Calculated properties

1. NbW2MoS8 (P3m1), +2.4% [1-100] uniaxial strain, lateral dimensions fixed: r²SCAN calculated band-gap energy 0.00 eV
2. BaCu2P2 (P4/nmm): r2SCAN+D4 calculated band-gap energy 0.00 eV
3. UGeS (P4/nmm): PBEsol calculated band-gap energy 0.00 eV
4. ordered Cd0.5Zn0.5Te (P-4m2), uniaxially strained by +3% along [110]: LDA calculated band-gap energy 0.48 eV
5. Cu4AgAl5 (P4/mmm), -2.4% uniaxial strain along [110]: HSEsol (remark: doubtful: it relaxed to a cell whose proportions differ from the given one's by over 8%) calculated band-gap energy 0.00 eV
6. NpRh2Ge2 (I4/mmm), uniaxially strained by +4.5% along [001]: HSE06 calculated band-gap energy 0.00 eV
7. Pt2Al (Pmma), (001) plane strained biaxially by +1.5%: TASK calculated band-gap energy 0.00 eV
8. MnPt3Se8 (C2/m): PBEsol+DMFT calculated band-gap energy 0.00 eV
9. BN (boron nitride) (P-6m2), +3% [1-100] uniaxial strain, lateral dimensions fixed: DD-r2SCANH calculated band-gap energy 6.48 eV; vs experiment: unstrained BN (P-6m2): optical gap 6.04 eV (deep-UV cryogenic micro-photoluminescence of the exciton)
10. CS2 (carbon disulphide) (P4_2/mnm), P = 1 GPa: mBJ calculated band-gap energy 3.09 eV
11. PbZn5S4Se2 (P3m1): HSE06 calculated band-gap energy 0.65 eV
12. K2Li2MoO4 (C2/m): PBEsol calculated band-gap energy 0.00 eV
13. C2N4O4Se3 (C2/c): r²SCAN calculated band-gap energy 1.46 eV
14. Au2AgCu2Sn2 (C2/m), constrained to the Au2AgCu2Ga2 lattice: BEEF-vdW calculated band-gap energy 0.00 eV
15. Rb2PbCd2Se4 (C2/m): HSE06 calculated band-gap energy 2.04 eV
16. CdSnBi2 (Pmmn): HSE06 calculated band-gap energy 0.00 eV